First-principles data

formula & space group & case & functional & remark & result & experiment \\
\hline
Ga7BAs8 & Pm & - & r2SCAN & without LO-TO splitting & highest-frequency Γ mode without LO–TO splitting 554 cm^-1 & - \\
Cl2Fe & R-3m & +1.5% biaxial strain in the (0001) plane & PBEsol & - & magnetization M 1.33 μB/atom & unstrained Cl2Fe (R-3m): saturation moment per atom = 1.467 μB (single crystal, in a saturating field, 4.2 K, saturation magnetisation above the metamagnetic transition) \\
GeSi & I-4m2 & +2% uniaxial strain along [110] & HSE06@PBE & - & computed VBM–CBM gap 0.90 eV & Si0.5Ge0.5 (alloy, amorphous): optical gap = 1.45 eV (film, hydrogenated a-Si,Ge:H, about 50 at.% Ge, glow discharge, Tauc plot) \\
CGe3 & P-3m1 & - & PET-OMat-S (machine-learned potential) & - & min. optical phonon freq. at Γ (imag. as negative) 46.90 cm^-1 & - \\
Au2AsPO8 & C2 & - & PBEsol & doubtful: it includes the strain energy of another functional's geometry & formation energy per atom -0.98 eV atom⁻¹ & - \\
B2TaTi & R-3m & - & PBE & - & basal-plane ρλ 9.018 10⁻¹⁶ Ω m²; ρλ product along [001] 8.965 10⁻¹⁶ Ω m² & - \\
Al2Ga3InN6 & Pm & - & r2SCAN & - & volume per atom 11.7 Å³ per atom & - \\
C2NbTi & P-6m2 & - & PBE & - & a-axis length 3.050 Å; cell length c 5.584 Å; volumetric mass density 6.083 g/cc; mean distance to the closest neighbouring atom 2.240 Å & - \\
rhombohedral NaNbO3 & R3c & -0.75% uniaxial strain along [0001] & PBE & doubtful & hole effective mass (harmonic mean over directions) 3.003 mₑ & - \\
Mn3PtN & P-4m2 & - & rSCAN & - & mean density of states in a window of roughly ±0.4 eV centred on E_F 0.430 states/eV per atom; maximum spin magnetic moment on a single atom 3.443 Bohr magnetons & - \\
CO6Si2 & C222 & - & MACE-MPA-0 (machine-learned potential) & - & formation energy per atom -2.22 eV atom⁻¹ & - \\
Li2NbO6Ta & C2/m & - & PBEsol & - & energy difference ΔE with respect to the C2 ordered configuration -0.615 meV atom⁻¹ & - \\